PBE+D3(BJ) predicts that RbPb2I5 (I4/mcm) (+1.5% biaxial strain in the (110) plane) has a calculated bandgap energy of 1.95 eV. DFT-PBE gives trigonal intermetallic BaMg₂Bi₂ (P-3m1, trigonal) a calculated minimum vertical band gap of 0.613 eV. DFT-PBE gives orthorhombic tantalum titanium carbide Ta₃TiC₄ (Pmmm, orthorhombic) (+3% uniaxial strain along [010], other dimensions held) a mean nearest-neighbour (NN) spacing of 2.215 angstrom, a shortest C nearest-neighbour distance of 2.206 angstrom and a maximum distance from C to its first-shell neighbors of 2.293 angstrom. PET-OMAD-S (machine-learned potential) predicts that hexagonal Ti₂P₄Te (P-6m2, hexagonal) (remark: without LO-TO splitting) has a highest Γ-point phonon frequency of 494 1/cm. DFT-PBEsol predicts that Cd2Zn2Se2TeS (P3m1) has a GH of 19.00 GPa, a Hill-averaged Young's modulus of 51.07 GPa, a single-crystal elastic constant C11 of 78.04 GPa, a single-crystal elastic constant C12 of 42.55 GPa, a single-crystal elastic constant C13 of 37.03 GPa and a single-crystal elastic constant C33 of 103.3 GPa. DFT (r2SCAN) predicts that orthorhombic PbSi₂Ge₃ (C222, orthorhombic) has a near-Fermi-level density of states (DOS, window half-width ≈ 0.4 eV) of 0.052 states/eV per atom. SCAN gives rhombohedral bismuth ruthenium lanthanum oxide BiRuLa₂O₆ (R3, rhombohedral) (remark: doubtful: the cell's symmetry or starting geometry may have kept it from a lower structure) a near-Fermi-level density of states (DOS, window half-width ≈ 0.2 eV) of 0.399 states/eV per atom. r²SCAN+rVV10 gives PbCdI4 (P3m1) a single-crystal elastic constant C33 of 21.68 GPa, a single-crystal elastic constant C44 of 5.86 GPa and a Poisson's ratio νH in the Hill approximation of 0.298. SevenNet-0 (machine-learned potential) predicts that anatase-type ZrO2 (I41/amd) has a volume of 14.9 Å³/atom. Measurements on ZrO2 (P21/c) find a volume of 11.73 Å³/atom (298 K, diffraction). DFT-PBE predicts that In5GaP2As4 (Cm) has an a of 22.21 angstrom, a cell length b of 4.264 angstrom, a c lattice constant of 7.405 angstrom, a density ρ of 5.051 g/cm3, a mean nearest-neighbour (NN) spacing of 2.577 angstrom and a lattice angle β of the conventional cell of 109.5 degrees. SevenNet-l3i5 (machine-learned potential) gives SnSi2Ge3 (P3m1) a GH of 28.57 GPa, a Hill-averaged Young's modulus of 74.94 GPa, a single-crystal elastic constant C11 of 107.1 GPa, a single-crystal elastic constant C12 of 48.30 GPa, a single-crystal elastic constant C13 of 43.60 GPa and a single-crystal elastic constant C33 of 110.6 GPa. TPSS gives Al3NP2 (P3m1) (remark: doubtful: it includes the strain energy of another functional's geometry) an E_f of -0.62 eV atom⁻¹. DFT-PBEsol predicts that cubic hafnium scandium nitride HfSc₃N₄ (Pm-3m, cubic) has a near-Fermi-level density of states (DOS, window half-width ≈ 0.2 eV) of 0.144 states/eV per atom, a GH of 185.8 GPa, a Hill-averaged Young's modulus of 442.6 GPa, a single-crystal elastic constant C11 of 510.7 GPa, a single-crystal elastic constant C12 of 102.9 GPa and a single-crystal elastic constant C44 of 174.6 GPa. DFT-PBEsol predicts that orthorhombic ordered PbHf₀.₅Ti₀.₅O₃ (Amm2, orthorhombic) has a density ρ of 9.186 g/cm3, a mean nearest-neighbour (NN) spacing of 2.036 angstrom, an a of 4.017 angstrom, a cell length b of 7.986 angstrom and an average Hf-site bond length (6 nearest neighbors) of 2.078 angstrom. mBJ predicts that wurtzite AlN (P63mc) (+2% uniaxial strain along [0001], other dimensions held) has a calculated bandgap energy of 5.24 eV. In experiments on unstrained AlN (2H, P63mc), the band gap is 6.2 eV (300 K). DFT (r2SCAN) gives HfZrMo4N6 (P312) (+1% biaxial strain in the (0001) plane) a volume of 10.8 Å³/atom. DFT (LDA) predicts that hexagonal B₆N₅P (P-62m, hexagonal) has a volume of 9.7 Å³/atom. DFT (LDA) gives Lu2GaScO6 (P-6m2) a me* of 0.83 m₀. MACE-MPA-0 (machine-learned potential) gives orthorhombic intermetallic Fe₃Ni₂ (Fmmm, orthorhombic) (+1% biaxial strain in the (001) plane, other dimensions held) a strain energy of 2.937 meV/atom and an avg. in-plane stress (+ = tension) of 3.948 GPa. DFT-PBEsol gives trigonal In₂GaTe₂Se (P3m1, trigonal) (-1.5% biaxial strain in the (0001) plane) an a of 4.155 angstrom, a c lattice constant of 10.38 angstrom, a density ρ of 6.781 g/cm3, a mean nearest-neighbour (NN) spacing of 2.923 angstrom, a shortest In nearest-neighbour distance of 2.864 angstrom and a maximum distance from In to its first-shell neighbors of 3.060 angstrom. DFT (LDA) predicts that VN (F-43m) has a volume of 10.3 Å³/atom. Experimentally, VN (Fm-3m) has a volume of 8.77 Å³/atom (diffraction). DFT-PBE predicts that tetragonal intermetallic FePtNi₆ (P4/mmm, tetragonal) (+3% uniaxial strain along [110]) has an a of 3.664 angstrom, a c lattice constant of 7.041 angstrom, a density ρ of 10.60 g/cm3, a mean nearest-neighbour (NN) spacing of 2.504 angstrom, a shortest Fe nearest-neighbour distance of 2.487 angstrom and a maximum distance from Fe to its first-shell neighbors of 2.628 angstrom. MACE-MPA-0 (machine-learned potential) predicts that trigonal aluminum scandium gallium nitride AlSc₂Ga₃N₆ (P3m1, trigonal) (-1% uniaxial strain along [0001]) has a volume of 10.1 Å³/atom. GFN1-xTB (tight binding) predicts that rhombohedral ordered Sn₀.₂Si₀.₃Ge₀.₅ (R3m, rhombohedral) (-1.5% biaxial strain in the (11-20) plane) has a volume of 24.6 Å³/atom.